Simulation summary

Q: What does rev-vdW-DF2 give for tetragonal MoO2?
A: The volume is 11 Å³ per atom.
In experiments on it, the volume is 11.02 Å³/atom (diffraction).

Q: What does LDA give for CdZnSn4O10 (Amm2) ((010) plane strained biaxially by -2%)?
A: The volume is 13 Å³ per atom.

Q: What does r2SCAN give for ordered Si0.5Ge0.5 (I-4m2)?
A: The volume is 17 Å³ per atom.

Task: estimate the PBE result for AgNiAsBr (R3m) (at a pressure of 4.5 GPa).
Answer: volume 19 Å³ per atom